Volume: calculated and measured

BaYFe2O5 (Pmma)
- calculated, r2SCAN+U: 13.04 Å³/atom
- calculated, HSE06 hybrid DFT: 12.94 Å³/atom
- calculated, r2SCAN meta-GGA: 12.76 Å³/atom
- experiment: 12.89 Å³/atom (diffraction)

fcc Cu
- calculated, DFT (PBEsol): 11.34 Å³/atom
- calculated, DFT-LDA: 10.89 Å³/atom
- calculated, r2SCAN meta-GGA: 11.47 Å³/atom
- calculated, HSE06 hybrid DFT: 11.94 Å³/atom
- calculated, DFT (PBE): 11.98 Å³/atom
- experiment: 11.83 Å³/atom (diffraction)

C16H8S3 (P212121)
- calculated, r2SCAN+D3(BJ): 11.06 Å³/atom
- calculated, DFT-LDA: 10.27 Å³/atom
- calculated, r2SCAN+rVV10: 10.99 Å³/atom
- calculated, SevenNet-l3i5+D3(BJ) (machine-learned potential): 10.57 Å³/atom
- experiment: 11.37 Å³/atom (173 K, diffraction)

Na2MgSiO4 (Pna21)
- calculated, r2SCAN meta-GGA: 12.64 Å³/atom
- experiment: 12.63 Å³/atom (293 K, diffraction)

orthorhombic BaSi2 (Pnma)
- calculated, r2SCAN meta-GGA: 29.48 Å³/atom
- calculated, HSE06 hybrid DFT: 29.1 Å³/atom
- calculated, DFT (PBEsol): 27.74 Å³/atom
- calculated, MACE-MPA-0 (machine-learned potential): 29.14 Å³/atom
- calculated, DFT (PBE): 29.49 Å³/atom
- experiment: 29.03 Å³/atom (diffraction)

C4H4O4N4 (Pna21)
- calculated, r2SCAN+rVV10: 9.92 Å³/atom
- experiment: 10.91 Å³/atom (293 K, diffraction)

NiSnF6 (R-3)
- calculated, r2SCAN meta-GGA: 12.87 Å³/atom
- calculated, r2SCAN+rVV10: 12.34 Å³/atom
- calculated, DFT (PBE): 14.01 Å³/atom
- calculated, DFT-LDA: 11.7 Å³/atom
- calculated, MACE-MPA-0 (machine-learned potential): 13.79 Å³/atom
- experiment: 13.18 Å³/atom (diffraction)

KAlF4 (P21/m)
- calculated, r2SCAN meta-GGA: 13.61 Å³/atom
- calculated, r2SCAN+rVV10: 13.33 Å³/atom
- experiment: 13.58 Å³/atom (diffraction)